Calculated properties

Q: What does PBE give for ordered Ge₀.₂₅Si₀.₇₅O₂ (C2, #5) (biaxial ε∥ = +4.5%, (001) plane)?
A: The atomic volume is 17 Å³ per atom.

Q: What does PBE give for a sheet of FeTaSe4 (+3.6% uniaxial strain along a shortest lattice vector, other dimensions held)?
A: The min. optical phonon freq. at Γ (imag. as negative) is 101.6 cm⁻¹.

Task: estimate the PBEsol result for MoSiC₂ (P3m1, #156) (biaxial ε∥ = +0.8%, (0001) plane) (remark: doubtful).
Answer: electronic density of states near the Fermi level (within about 0.2 eV) 0.292 states/eV per atom

Q: What does MACE-MPA-0+D3(BJ) (machine-learned potential) give for InGaAl2N4 (P-42m) (at 2.5 GPa)?
A: The min. optical phonon freq. at Γ (imag. as negative) is 149.9 cm⁻¹.

Task: estimate the HSE06@PBE result for LiBSiO₄ (I4̄, #82).
Answer: calculated energy gap 8.3 eV

Task: estimate the MACE-MPA-0 (machine-learned potential) result for ordered Sn₀.₇₅Si₀.₂₅C (Amm2, #38) (Imm2-type ordering).
Answer: atomic volume 15 Å³ per atom

Task: estimate the PBEsol result for a sheet of Bi4S3Te3 (+1% uniaxial strain in its plane, at right angles to a shortest lattice vector).
Answer: lattice parameter along the a axis 4.148 angstrom, lattice parameter b 7.253 angstrom, average nearest-neighbor distance ⟨dNN⟩ 2.898 angstrom, geometric thickness (center to center of the outermost atoms) 7.233 angstrom, shortest bond length from S to its first coordination sphere 2.729 angstrom and d_max from S to its first coordination shell 3.192 angstrom

Task: estimate the r²SCAN+rVV10 result for AlBN2 (Pmm2) (at 6 GPa).
Answer: atomic volume 10 Å³ per atom

Q: What does PBEsol give for lutetium gallium oxide (LuGaO₃) (P6₃/mmc, #194)?
A: The min. optical phonon freq. at Γ (imag. as negative) is 73.53 cm⁻¹.

Task: estimate the r2SCAN result for Cd₆Se₅Te (Cm, #8) (biaxial ε∥ = +2.25%, (010) plane).
Answer: lattice parameter along the a axis 23.31 angstrom, lattice parameter b 4.294 angstrom, c lattice constant 7.332 angstrom, ρ_calc 5.418 g/cm^3, average nearest-neighbor distance ⟨dNN⟩ 2.690 angstrom and shortest bond length from Cd to its first coordination sphere 2.667 angstrom

Q: What does SevenNet-0 (machine-learned potential) give for lead bismuth tantalum oxide (Pb₂BiTaO₆) (P4/mmm, #123)?
A: The atomic volume is 16 Å³ per atom.

Q: What does PBE+D3(BJ) give for ScTaSe₂Te₂ (P6̄m2, #187)?
A: The electronic density of states near the Fermi level (within about 0.2 eV) is 0.888 states/eV per atom.

Task: estimate the PBE result for PtS (P42/mmc) (remark: without LO-TO splitting).
Answer: highest-frequency Γ mode without LO–TO splitting 455 cm⁻¹

Task: estimate the LDA result for MnFePt intermetallic (P3m1, #156).
Answer: ΔHf 0.0 eV atom⁻¹

Q: What does rSCAN give for tungsten tin telluride (WSnTe₄) (P3m1, #156)?
A: The electronic density of states near the Fermi level (within about 0.2 eV) is 0.554 states/eV per atom.

Task: estimate the r2SCAN result for cesium scandium molybdenum oxide (CsScMo₂O₈) (P3̄m1, #164) (under uniaxial strain of +0.5% in the [11̄00] direction).
Answer: average electron effective mass 1.16 m_e

Task: estimate the PBE result for KCrF3 (C2/m) (-0.8% biaxial strain in the (001) plane).
Answer: net spin moment 0.8 μB per atom

Q: What does r2SCAN give for PtSSe (P-3m1) (P-3m1 order with 12% unlike pairs) (remark: doubtful: it includes the strain energy of another functional's geometry)?
A: The relative energy taking the P3̄m1 atomic ordering with 25% unlike-species pairs as zero is -2.701 meV per atom.

Q: What does MACE-MPA-0 (machine-learned potential) give for cobalt iridium silicide (Co₄IrSi₁₀) (C2/m, #12)?
A: The K0 is 178 GPa.

Task: estimate the PBE result for Fe₂Co₃Ni₃ intermetallic (P4̄m2, #115) (biaxial ε∥ = -3%, (001) plane).
Answer: lattice parameter along the a axis 3.452 angstrom, c lattice constant 7.242 angstrom, ρ_calc 8.938 g/cm^3, average nearest-neighbor distance ⟨dNN⟩ 2.441 angstrom, shortest bond length from Ni to its first coordination sphere 2.441 angstrom and d_max from Ni to its first coordination shell 2.508 angstrom

Task: estimate the PBEsol result for Sn₂WSiO₈ (R3m, #160).
Answer: calculated energy gap 1.7 eV

Task: estimate the PBE result for ordered Mg₀.₄Zn₀.₆O (R3m, #160).
Answer: ΔHf -1.9 eV atom⁻¹

Task: estimate the r²SCAN+D3(BJ) result for Hf₃S₂Se₃Te (P3m1, #156).
Answer: atomic volume 25 Å³ per atom

Q: What does PBEsol give for potassium zinc oxide (K₂ZnO₂) (Immm, #71) (remark: doubtful)?
A: The harmonic average of the effective mass of holes over crystal directions is 1.727 m_e.

Q: What does SevenNet-l3i5 (machine-learned potential) give for Zr2NbO6 (Immm)?
A: The K0 is 265 GPa.

Task: estimate the SevenNet-0 (machine-learned potential) result for Ruddlesden-Popper Sr₂MoO₄ (remark: without LO-TO splitting).
Answer: highest-frequency Γ mode without LO–TO splitting 557 cm⁻¹

Q: What does PBEsol give for Al2AsSb (R3m)?
A: The average electron effective mass is 0.10 m_e.

Task: estimate the PBE result for ordered Ta₀.₅Nb₀.₅C (Pmm2, #25) (lattice parameters set to TaNbN₂ values).
Answer: electronic density of states near the Fermi level (within about 0.2 eV) 0.712 states/eV per atom and average band velocity magnitude at EF 3.980 10⁵ m/s

Q: What does PBEsol give for AgAu₂In intermetallic (F4̄3m, #216)?
A: The ΔHf is -0.1 eV atom⁻¹.

Task: estimate the PBE result for manganese cobalt nickel antimonide (Mn₂CoNiSb₂) (R3m, #160) (biaxial ε∥ = +0.8%, (112̄0) plane).
Answer: net spin moment 1.2 μB per atom

Q: What does PET-OMat-S (machine-learned potential) give for hexagonal-diamond Ge (P63/mmc)?
A: The atomic volume is 24 Å³ per atom.
Measurements on Ge (Fd-3m) find a volume of 22.64 Å³/atom (298 K, diffraction).

Task: estimate the PBEsol result for a sheet of zirconium telluride (ZrTe₂) (+3% in-plane biaxial strain).
Answer: min. optical phonon freq. at Γ (imag. as negative) 98.72 cm⁻¹